stannite-type Cu₂CdGeTe₄ | r2SCAN | lattice constant a: 6.215 Å | c lattice constant: 11.89 Å; vs observed: a = 6.13 Å
Fe₃Al₄ [C2/m] | PBEsol | lattice constant a: 9.997 Å | cell length b: 7.430 Å | c lattice constant: 7.667 Å | β (conventional cell): 106.3 degrees
BaRhCu₂ [R3m], Sr atom occupying a Ba lattice site (Sr(Ba)), 1-in-8 replacement | r2SCAN | lattice constant a: 4.310 Å | c lattice constant: 16.10 Å | ⟨dNN⟩ (dopant site, 2-fold coordination): 2.895 Å | ΔV_atom/V_atom: -0.853 %
C₂NH₈Br [P2₁/m], Cl atom occupying a Br lattice site (Cl(Br)), 1-in-4 replacement | HSE06+D3 | lattice constant a: 4.498 Å | cell length b: 6.086 Å | c lattice constant: 8.269 Å | ⟨dNN⟩ (dopant site, 3-fold coordination): 2.177 Å | ΔV_atom/V_atom: -1.703 %
PbS [P6₃/mmc] | r2SCAN | lattice constant a: 4.123 Å | c lattice constant: 7.334 Å | density ρ: 7.359 g/cm^3 | mean nearest-neighbor separation: 3.005 Å | shortest interatomic distance: 3.005 Å; vs observed: PbS (Fm-3m): density = 7.5 g/cm³ (300 K)
Hf₂TaSe₆, 2D sheet | r2SCAN | lattice constant a: 6.367 Å | separation of the outermost nuclei along the surface normal: 3.170 Å
Sn3Ge5SeTe7 [P1], P substituting for Te (site 2 of 7), 1 in 14 | PBEsol | lattice constant a: 4.188 Å | cell length b: 7.459 Å | c lattice constant: 13.93 Å | ⟨dNN⟩ (dopant site, 6-fold coordination): 2.800 Å | ΔV_atom/V_atom: -2.517 %
Sc₆O [P-31m] | r2SCAN | lattice constant a: 5.703 Å | c lattice constant: 5.218 Å
PtCuAl6 [P4/mmm] | r2SCAN | lattice constant a: 3.951 Å | c lattice constant: 7.635 Å
Y₄As₃Te [P6₃/mmc] | r2SCAN | lattice constant a: 4.165 Å | c lattice constant: 27.53 Å
PbTe, (11-20)-oriented film, film thickness ~11 Å | PBEsol | lattice constant a: 7.741 Å | cell length b: 7.846 Å | mean nearest-neighbor separation: 3.137 Å | separation of the outermost nuclei along the surface normal: 8.800 Å
NaAlPb₂O₆ [R3] | r2SCAN | lattice constant a: 5.406 Å | c lattice constant: 14.47 Å